Simulation summary

rubidium chlorate (R3m) by HSE06 → electronic permittivity 2.34, refractive index 1.53, birefringence 0.113, reflectance below the gap 0.044, electronic polarisability 6.38 Å³ per formula unit; vs measured: refractive index = 1.484 (powder, at 589 nm, along c, grain immersion in white light)
magnesium chromate(VI) (Cmcm), for T = 600 K by r2SCAN → frequency below which heat is carried (50%) 102 cm-1, frequency below which heat is carried (90%) 251 cm-1
ReGaSi (P4/nmm) by HSE06 with spin–orbit coupling → undoped Seebeck coefficient (300 K) 288 μV/K, undoped Seebeck coefficient (600 K) 90 μV/K, undoped Seebeck coefficient (900 K) 40 μV/K
YRhGe2 (Immm), electrons by r2SCAN with spin–orbit coupling (remark: The undoped crystal's own electrons and holes change the coefficient by 10 μV/K or more up to 10²¹ per cm³ at 300 K, up to 10²¹ at 600 K and up to 10²¹ at 900 K, and the second set's often at heavier doping and lower temperature too. Those values hang on the overlap, and on giving electrons and holes the same relaxation time) → Seebeck coefficient at 600 K (doping 1e+18 per cm³) -5 μV/K, Seebeck coefficient at 600 K (doping 1e+19 per cm³) -5 μV/K, Seebeck coefficient at 600 K (doping 1e+20 per cm³) -6 μV/K, Seebeck coefficient at 600 K (doping 1e+21 per cm³) -7 μV/K
GeVO₄ (Cmmm) by r2SCAN+U → formation energy -2.19 eV per atom
BaNiTeO₆ (P312), for T = 600 K by r2SCAN+U → lattice thermal conductivity within one 100 nm grain (a) 4.4 W/(m K), lattice thermal conductivity within one 100 nm grain (b) 4.4 W/(m K), lattice thermal conductivity within one 100 nm grain (c) 1.9 W/(m K)
TlSmP₂Se₆ (P2₁) by r2SCAN+rVV10 and r2SCAN (remark: signs depend on the cell's orientation) → piezoelectric stress coefficient (e14) 0.07 C/m², piezoelectric stress coefficient (e16) -0.07 C/m², piezoelectric stress coefficient (e21) -0.09 C/m², piezoelectric stress coefficient (e22) -0.07 C/m², piezoelectric stress coefficient (e23) -0.02 C/m², piezoelectric stress coefficient (e25) 0.07 C/m²
Cu₂SnSe₂S (Cmc2₁), conduction-band electrons by HSE06 with spin–orbit coupling → highest power factor over relaxation time (with a coefficient of at least 100 microvolt per K, 300 K) 1.1 ×10¹⁰ W/(m K² s), highest power factor over relaxation time (with a coefficient of at least 100 microvolt per K, 600 K) 3.1 ×10¹⁰ W/(m K² s)